Computed values

We ran GGA-PBEsol on CrFe$_{2}$Al (space group No. 216) (remark: doubtful) and found that its volume is 11.5 Å^3/atom.
When Mg$_{3}$Ag$_{2}$P$_{2}$S (space group No. 123) is calculated with SevenNet-l3i5 (machine-learned potential), the volume is 17.9 Å^3/atom.
When CaMgCu$_{2}$Sb$_{2}$ (space group No. 164) is calculated with optPBE-vdW, the volume is 21.7 Å^3/atom.
We ran GGA-PBEsol on GdZn2Ge2 (space group I4/mmm) and found that its volume is 18.3 Å^3/atom.
When Ru2As2TeSe (space group P-1) (at 6 GPa) is calculated with HSE, the volume is 17.8 Å^3/atom.
We ran MS-PBEl on HfZrNi$_{2}$Au$_{2}$Al$_{2}$ (space group No. 156) and found that its volume is 16.3 Å^3/atom.
When RaMnTeO$_{6}$ (space group No. 149) (at 6 GPa) is calculated with GGA-PBEsol, the volume is 14.2 Å^3/atom.
We ran GGA-PBEsol on Li3N (space group P6/mmm) (-1% biaxial strain in the (0001) plane) and found that its volume is 10.6 Å^3/atom. Measurements on unstrained Li3N (P6/mmm) find a volume of 11.36 Å³/atom (diffraction).